First-principles data

When Al3Pt (No. 223) is calculated with EAM (force field), the cell volume per atom is 15.9 Å3/atom.
When GeSi3 (P3m1) (-3% biaxial strain in the (0001) plane) is calculated with Tersoff (force field), the cell volume per atom is 19.7 Å3/atom.
We ran r²SCAN on L12 NbRh3 and found that its cell volume per atom is 14.4 Å3/atom. Experiment gives it a volume of 14.34 Å³/atom (diffraction).
We ran PBE+D3 on lime (CaO) and found that its cell volume per atom is 13.9 Å3/atom. Experimentally, CaO (Fm-3m) has a volume of 13.91 Å³/atom (diffraction).
We ran PBEsol on B2 ruthenium aluminide (No. 221) ([110] axis strained uniaxially by -1.6%) and found that its cell volume per atom is 13.1 Å3/atom. As measured, unstrained RuAl (Pm-3m) has a volume of 13.39 Å³/atom (diffraction).
We ran PET-OMAD-S (machine-learned potential) on LiInO2 (I41/amd) (+2% biaxial strain in the (001) plane) and found that its cell volume per atom is 11.1 Å3/atom.
When B2AsSb (R3m) (-1.5% uniaxial strain along [0001]) is calculated with LDA, the cell volume per atom is 15.2 Å3/atom.
When cubic potassium bismuthide (under an applied pressure of 1.5 GPa) is calculated with r²SCAN, the cell volume per atom is 36.4 Å3/atom. Experiment gives K3Bi (P63/mmc) at ambient pressure a volume of 45.17 Å³/atom (diffraction).
We ran PBE+D3(BJ) on face-centered cubic elemental silver and found that its cell volume per atom is 16.9 Å3/atom. Experiment gives it a volume of 17.06 Å³/atom (diffraction).
We ran PET-OMAD-S (machine-learned potential) on dicalcium nitride (Ca2N) (No. 166) and found that its cell volume per atom is 24.8 Å3/atom. Measurements on it find a volume of 24.02 Å³/atom (298 K, diffraction).
When alpha-AlF3 (R-3c) (+1.5% biaxial strain in the (0001) plane) is calculated with PBEsol, the cell volume per atom is 11.3 Å3/atom. As measured, unstrained AlF3 (R-3c) has a volume of 10.90 Å³/atom (diffraction).
We ran PBEsol on alane (AlH3) (No. 167) (under biaxial strain of +2% in the (10-10) plane) (remark: doubtful) and found that its cell volume per atom is 8.2 Å3/atom. When unstrained AlH3 (Pnnm) is measured, the volume is 9.52 Å³/atom (293 K, diffraction).
When rock-salt beryllia is calculated with PBE, the cell volume per atom is 6.0 Å3/atom. When BeO (P63mc) is measured, the volume is 6.90 Å³/atom (diffraction).
We ran PBEsol on Ti2Cd (No. 139) (under biaxial strain of +0.8% in the (001) plane) and found that its cell volume per atom is 17.7 Å3/atom. As measured, unstrained Ti2Cd (I4/mmm) has a volume of 18.36 Å³/atom (diffraction).
We ran PET-MAD-S 1.6+D3(BJ) (machine-learned potential) on ZrSiC2 (No. 160) (under an applied pressure of 5 GPa) and found that its cell volume per atom is 12.9 Å3/atom.
We ran r²SCAN on shandite-type Ni3Sn2S2 (under an applied pressure of 7.5 GPa) and found that its cell volume per atom is 15.1 Å3/atom. Measurements on Ni3Sn2S2 (R-3m) at ambient pressure find a volume of 16.19 Å³/atom (diffraction).